Simulation summary

| Compound | Symmetry | Theory | Theoretical band-gap energy [eV] | measured |
|---|---|---|---|---|
| LiTe₂V | P6₃/mmc | SCAN0 | 1.46 | - |
| S₂Sn | Fd3̄m | RS-DDH | 2.32 | S2Sn (P-3m1): band gap 2.28 eV (single crystal, 300 K, indirect, XPS and IPES) |
| BiNbO₄ | I4₁/a | DFT-PBEsol | 2.81 | BiNbO4 (Pnna): optical gap 3.08 eV (at an unstated temperature, by diffuse reflectance, on a polycrystal) |
| Rh6Cu3Sn2Si | Immm | optPBE-vdW | 0.00 | - |